Formula	Symmetry	Case	Method	Remark	Result	observed
orthorhombic Ca1 O3 Zr1	Amm2	-	SevenNet-l3i5 (machine-learned potential)	-	lowest ω_opt(Γ) (< 0 if imaginary) -92.49 cm^-1	-
monoclinic Pd3 Se7 Ta1 Te1	Pm	uniaxial [001] strain of +2.4%	HSE06+D3(BJ)	-	V/N 20.5 Å³ per atom	-
monoclinic P1 S2 Y3	C2/c	-	optB88-vdW	doubtful: it includes the strain energy of another functional's geometry	total energy with respect to the Immm-ordered phase 0.054 meV atom⁻¹	-
monoclinic C18H8N4O2	C2/m	at p = 1 GPa	r2SCAN+D3(BJ)	-	directional harmonic mean hole mass ⟨1/mh*⟩⁻¹ 1.806 m₀	-
monoclinic Pb2 S4 Si1	P21/m	-	HSE06	-	ρ_calc 5.367 g/cc; average distance from each atom to its closest neighbor 2.318 Å; lattice parameter a 6.683 Å; lattice parameter b 6.554 Å; c 8.483 Å; ∠(a, c) of the conventional cell 108.1 deg	Pb2 S4 Si1 (monoclinic, P21/c): density = 5.44 g/cm³ (directly measured density)
cubic Se2 Sn1	Pa-3	-	SG4	doubtful: it includes the strain energy of another functional's geometry	E_f -0.16 eV/atom	Se2 Sn1 (P-3m1): formation enthalpy = -120 kJ/mol, or -0.43 eV/atom (298 K, thermochemical tables)
orthorhombic N1 O1 Zr4	Pmmm	-	PBEsol	-	DOS near EF (about ±0.4 eV) 0.491 states/eV per atom; total energy with respect to the I41md-ordered phase 2.560 meV atom⁻¹	-
triclinic Ge1 Se3 Sn2 Te1	P1	P1 ordering, 42% unlike pairs	rVV10	doubtful: it includes the strain energy of another functional's geometry	E_f -0.24 eV/atom	-